Simulation summary

Within r2SCAN shifted to the HSE06 gap + spin-orbit coupling, monoclinic BiAgBaSe₃ [P2₁/m] is found to have a long-wavelength refractive index of 3.10, an electronic dielectric constant of 9.58, a 589 nm refractive index of 3.85, a double refraction at long wavelengths of 0.175, a birefringence Δn at 589 nm of 0.416 and an energy at which direct absorption first reaches 1 per micrometre of 1.42 eV.

trigonal Al₇Ag₂ [P-31m] was studied in r2SCAN, where its volume equals 16.2 Å3/atom.

Within r2SCAN, hexagonal FeSc₆S₂ [P-62m] is found to have a 3d orbital population per Sc atom (occupied states) of 2.0, an EF-referenced center of mass of the occupied Sc 3d partial DOS of -1.57 eV, a 3d orbital population per Fe atom (occupied states) of 6.9, an EF-referenced center of mass of the occupied Fe 3d partial DOS of -2.36 eV, a 3p orbital population per S atom (occupied states) of 4.8 and an EF-referenced center of mass of the occupied S 3p partial DOS of -5.42 eV.

monoclinic NaLiN₂O₆ [C2/c] was studied in HSE06, where its calculated energy gap equals 5.01 eV.

tetragonal ordered Cd₀.₅Zn₀.₅Se [I-42d] was studied in HSE06, where its calculated direct band gap equals 1.90 eV, its calculated SOC-corrected band gap equals 1.77 eV and its calculated spin-orbit-corrected direct band-gap energy equals 1.77 eV. As measured, Cd0.5Zn0.5Se (alloy, F-43m) has a band gap of 2.1 eV (experimental value quoted from Adachi's 2009 compilation).

Within r2SCAN, LiCe(CN2)2 [P21/m] is found to have a formation energy relative to the convex hull of 0.0 meV atom⁻¹, a cohesive energy (E_coh) of 5.84 eV per atom and a density ρ of 3.77 g/cm3.

Within r2SCAN, tetragonal Ga₄ZnPt₃La₂ [P-4m2] is found to have a ΔEf of -0.96 eV per atom.

C11H14N2O5 [P-1] was studied in r2SCAN+rVV10, where its average C Bader charge equals 0.32 e, its average H Bader charge equals 0.11 e, its average O Bader charge equals -0.89 e and its average N Bader charge equals -0.34 e.

tetragonal Al₂VNb [P4/mmm] was studied in r2SCAN, where its ΔEf equals -0.33 eV per atom.

Within r2SCAN, hexagonal In₂IrMg₃La₃ [P-62m] is found to have a saturation magnetisation μ_0M_s of 0.027 T and a spin polarization at the Fermi level of -13 %.

Ba2B10O17 [P-1] was studied in HSE06, where its calculated energy gap equals 7.63 eV.

LaMg2Pd2Ga2 [R-3m] was studied in r2SCAN, where its reflectance dip wavelength equals 530 nm and its reflectance R(λ_dip) equals 40 %.